AgMo6S8 Chevrel phase: calculated and measured properties

### Band gap
| source | value | notes |
|---|---|---|
| expt. | 0 eV | Chevrel, a metal, no gap |
| r2SCAN | 0.00 eV | calculated |
| AM05 | 0.00 eV | calculated |
| LDA | 0.00 eV | calculated |
| r2SCAN+rVV10 | 0.00 eV | calculated |
| GFN1-xTB (tight binding) | 0.00 eV | calculated |
| MS2 | 0.00 eV | calculated |
| PBE | 0.00 eV | calculated |
| LDA (VWN) | 0.00 eV | calculated |

### Lattice constant a
| source | value | notes |
|---|---|---|
| expt. | 9.31 Å | powder, diffraction |
| PBE | 9.416 Å | calculated |

### Lattice constant c
| source | value | notes |
|---|---|---|
| expt. | 10.82 Å | powder, diffraction |
| PBE | 10.83 Å | calculated |

### Superconducting temperature
| source | value | notes |
|---|---|---|
| expt. | 8.5 K | Chevrel |
| expt. | 9 K | Chevrel phase |
| anisotropic Eliashberg theory in PBEsol | 6.5 K | calculated |
| isotropic Eliashberg theory in PBEsol | 6.6 K | calculated |